Computed values

1. niobium tungsten carbide (Nb3WC2) (Cm), uniaxial strain ε = -1% along [001]: r²SCAN unit-cell parameter a 11.15 Å, unit cell dimension b 3.120 Å, unit-cell edge length c 5.340 Å, D_calc 9.927 g/cm³, mean nearest-neighbour distance 2.154 Å, min. C–1NN distance 2.133 Å
2. NbTaCN (P3m1), uniaxial strain ε = +1.2% along [0001]: r²SCAN unit-cell parameter a 2.994 Å, unit-cell edge length c 5.800 Å, D_calc 11.06 g/cm³, mean nearest-neighbour distance 2.247 Å, min. N–1NN distance 2.260 Å, maximum first-shell bond length around nitrogen 2.277 Å
3. Co-Ni-Cu compound CoNiCu (Imm2), (100) in-plane biaxial strain of +3%: GGA-PBEsol unit-cell parameter a 2.415 Å, unit cell dimension b 3.626 Å, unit-cell edge length c 7.635 Å, D_calc 9.000 g/cm³, mean nearest-neighbour distance 2.415 Å, min. Cu–1NN distance 2.415 Å
4. Nb3Ta2C2N3 (Amm2), (001) in-plane biaxial strain of +2.4%: r²SCAN unit-cell parameter a 2.935 Å, unit cell dimension b 3.068 Å, unit-cell edge length c 25.49 Å, D_calc 10.22 g/cm³, mean nearest-neighbour distance 2.251 Å, min. N–1NN distance 2.225 Å
5. MgZn4O5 (Cm), -3.6% biaxial strain in the (100) plane: GGA-PBE unit-cell parameter a 10.86 Å, unit cell dimension b 3.158 Å, unit-cell edge length c 7.714 Å, D_calc 5.102 g/cm³, mean nearest-neighbour distance 1.973 Å, min. Zn–1NN distance 1.978 Å
6. magnesium zinc oxide (MgZn3O4) (Cm), uniaxial strain ε = +1% along [001]: GGA-PBE unit-cell parameter a 11.96 Å, unit cell dimension b 3.280 Å, unit-cell edge length c 5.736 Å, D_calc 4.786 g/cm³, mean nearest-neighbour distance 1.995 Å, min. Mg–1NN distance 1.982 Å
7. SiCO4 (P2), -3.6% biaxial strain in the (010) plane: GGA-PBEsol unit-cell parameter a 4.773 Å, unit cell dimension b 4.499 Å, unit-cell edge length c 7.649 Å, D_calc 3.158 g/cm³, mean nearest-neighbour distance 1.434 Å, min. C–1NN distance 1.353 Å
8. CSi5N8 (I-4), uniaxial strain ε = -0.5% along [001]: GGA-PBEsol unit-cell parameter a 6.380 Å, unit-cell edge length c 6.133 Å, D_calc 3.519 g/cm³, mean nearest-neighbour distance 1.645 Å, min. C–1NN distance 1.530 Å, maximum first-shell bond length around carbon 1.530 Å
9. molybdenum tungsten telluride (MoWTe4) (P-6m2): rVV10 unit-cell parameter a 3.598 Å, unit-cell edge length c 14.24 Å, D_calc 8.219 g/cm³, mean nearest-neighbour distance 2.767 Å
10. Pt-Ag-Cu-In compound Pt4AgCuIn2 (P4/mmm), uniaxial strain ε = -3% along [110]: DFT-LDA unit-cell parameter a 3.973 Å, unit-cell edge length c 7.744 Å, D_calc 16.06 g/cm³, mean nearest-neighbour distance 2.736 Å, min. Pt–1NN distance 2.726 Å, maximum first-shell bond length around platinum 2.853 Å
11. Ni-W compound NiW (Pmm2): GGA-PBEsol unit-cell parameter a 2.634 Å, unit cell dimension b 3.696 Å, unit-cell edge length c 8.076 Å, D_calc 15.37 g/cm³, mean nearest-neighbour distance 2.541 Å, min. Ni–1NN distance 2.491 Å
12. CdZnGe4O10 (Amm2): GGA-PBEsol unit-cell parameter a 10.10 Å, unit cell dimension b 3.573 Å, unit-cell edge length c 10.01 Å, D_calc 5.773 g/cm³, mean nearest-neighbour distance 1.888 Å, min. Zn–1NN distance 1.945 Å
13. Pt-Ni-Al compound Pt3NiAl4 (R3), (0001) in-plane biaxial strain of +0.5%: GGA-PBEsol unit-cell parameter a 6.840 Å, unit-cell edge length c 8.276 Å, D_calc 11.17 g/cm³, mean nearest-neighbour distance 2.510 Å, min. Ni–1NN distance 2.488 Å, maximum first-shell bond length around nickel 2.595 Å
14. CrSi2 (P6422), +2.4% uniaxial strain along [0001]: GGA-PBEsol unit-cell parameter a 4.344 Å, unit-cell edge length c 6.467 Å, D_calc 5.098 g/cm³, mean nearest-neighbour distance 2.493 Å, min. Si–1NN distance 2.492 Å, maximum first-shell bond length around silicon 2.512 Å; vs observed: unstrained CrSi2 (P6222): density = 4.93 g/cm³ (298 K, experimental, not X-ray density); unstrained CrSi2 (hexagonal, P6222): a = 4.428, c = 6.363 Å
15. hafnium tantalum oxide (HfTa3O8) (Pmmm), uniaxial strain ε = -4.5% along [010]: GGA-PBEsol unit-cell parameter a 3.079 Å, unit cell dimension b 6.585 Å, unit-cell edge length c 6.894 Å, D_calc 10.09 g/cm³, mean nearest-neighbour distance 2.000 Å, min. O–1NN distance 1.959 Å
16. neodymium manganese antimonide (Nd3Mn3Sb4) (Fdd2): GGA-PBE unit-cell parameter a 14.08 Å, unit cell dimension b 14.18 Å, unit-cell edge length c 9.936 Å
17. Ti2Ba2N3F3 (Cm): GGA-PBE unit-cell parameter a 5.811 Å, unit cell dimension b 5.822 Å, unit-cell edge length c 8.975 Å, D_calc 5.135 g/cm³, mean nearest-neighbour distance 2.117 Å, β (conventional cell) 90.40 °
18. cobalt carbide (Co2C) (Pnnm), (001) in-plane biaxial strain of +3.6%: GGA-PBE unit-cell parameter a 4.516 Å, unit cell dimension b 4.519 Å, unit-cell edge length c 2.788 Å, D_calc 7.579 g/cm³, mean nearest-neighbour distance 1.892 Å, min. C–1NN distance 1.892 Å; vs observed: Co2C (Pnnm): a = 4.465 Å (powder, on the paper's own axes); unstrained Co2C (Pnnm): density = 7.67 g/cm³ (X-ray density)
19. nickel arsenide (NiAs2) (C2/c), uniaxial strain ε = +1% along [001]: GGA-PBEsol unit-cell parameter a 6.583 Å, unit cell dimension b 5.910 Å, unit-cell edge length c 5.994 Å, D_calc 6.735 g/cm³, mean nearest-neighbour distance 2.289 Å, min. As–1NN distance 2.289 Å; vs observed: unstrained NiAs2 (rammelsbergite, Pnnm): density = 7.091 g/cm³ (300 K)
20. tungsten molybdenum oxide (W3MoO12) (Amm2), uniaxial strain ε = -1% along [100]: GGA-PBEsol unit-cell parameter a 5.268 Å, unit cell dimension b 10.69 Å, unit-cell edge length c 7.893 Å, D_calc 6.269 g/cm³, mean nearest-neighbour distance 1.824 Å, min. O–1NN distance 1.731 Å
21. hafnium zirconium niobium oxide (HfZrNb2O8) (Pm), uniaxial strain ε = -1.5% along [001]: GGA-PBEsol unit-cell parameter a 5.364 Å, unit cell dimension b 3.300 Å, unit-cell edge length c 7.691 Å, D_calc 7.431 g/cm³, mean nearest-neighbour distance 2.061 Å, min. Nb–1NN distance 2.043 Å
22. W4S5Se3 (P3m1): PBE+D3(BJ) unit-cell parameter a 3.200 Å, unit-cell edge length c 24.76 Å, D_calc 8.565 g/cm³, mean nearest-neighbour distance 2.441 Å
23. Ni3PtGeSi3 (Pm), uniaxial strain ε = +2% along [100]: r²SCAN unit-cell parameter a 5.376 Å, unit cell dimension b 3.397 Å, unit-cell edge length c 5.770 Å, D_calc 8.322 g/cm³, mean nearest-neighbour distance 2.311 Å, min. Ni–1NN distance 2.244 Å
24. ruthenium germanide (Ru2Ge3) (P-4c2), (001) in-plane biaxial strain of -0.75%: r²SCAN unit-cell parameter a 5.696 Å, unit-cell edge length c 9.337 Å, D_calc 9.209 g/cm³, mean nearest-neighbour distance 2.407 Å, min. Ru–1NN distance 2.382 Å, maximum first-shell bond length around ruthenium 2.719 Å; vs observed: unstrained Ru2Ge3 (P-4c2): a = 5.67, c = 9.184 Å (diffraction); unstrained Ru2Ge3 (orthorhombic, Pbcn): density = 9.23 g/cm³
25. LaPbAlNbO6 (F-43m): GGA-PBE unit-cell parameter a 7.900 Å, D_calc 7.571 g/cm³, mean nearest-neighbour distance 2.104 Å, min. La–1NN distance 2.794 Å, maximum first-shell bond length around lanthanum 2.794 Å
26. AlInPSb (R3m): r²SCAN unit-cell parameter a 4.277 Å, unit-cell edge length c 20.82 Å, D_calc 4.449 g/cm³, mean nearest-neighbour distance 2.490 Å, min. P–1NN distance 2.359 Å, maximum first-shell bond length around phosphorus 2.601 Å
27. barium titanium molybdenum oxide (Ba2TiMoO6) (P4/mmm): GGA-PBEsol unit-cell parameter a 3.978 Å, unit-cell edge length c 8.033 Å, D_calc 6.721 g/cm³, mean nearest-neighbour distance 2.149 Å
28. TiWN2 (P-6m2), at 7.5 GPa: GGA-PBEsol unit-cell parameter a 2.849 Å, unit-cell edge length c 5.375 Å, D_calc 11.42 g/cm³, mean nearest-neighbour distance 2.117 Å, average distance from the Ti site to its 6 nearest neighbors 2.138 Å
29. ruthenium cobalt palladium silicide (RuCo2PdSi8) (Pmmm), at p = 12 GPa: GGA-PBEsol unit-cell parameter a 3.685 Å, unit cell dimension b 5.743 Å, unit-cell edge length c 7.350 Å, D_calc 5.872 g/cm³, mean nearest-neighbour distance 2.276 Å
30. LuGaO3 (C2/m): GGA-PBE unit-cell parameter a 11.35 Å, unit cell dimension b 3.230 Å, unit-cell edge length c 6.966 Å, D_calc 7.887 g/cm³, mean nearest-neighbour distance 2.005 Å, β (conventional cell) 105.2 °; vs observed: LuGaO3 (phase not stated): density = 8.8 g/cm³
31. Cr-Ni-Pb compound CrNi2Pb3 (I41/amd): GGA-PBE unit-cell parameter a 8.866 Å, unit-cell edge length c 12.55 Å
32. rock-salt HfC (Fm-3m): GGA-PBEsol unit-cell parameter a 4.616 Å, D_calc 12.86 g/cm³, mean nearest-neighbour distance 2.308 Å, min. Hf–1NN distance 2.308 Å, maximum first-shell bond length around hafnium 2.308 Å; vs observed: a = 4.646 Å (NaCl type), density = 12.7 g/cm³ (face-centred cubic, theoretical density)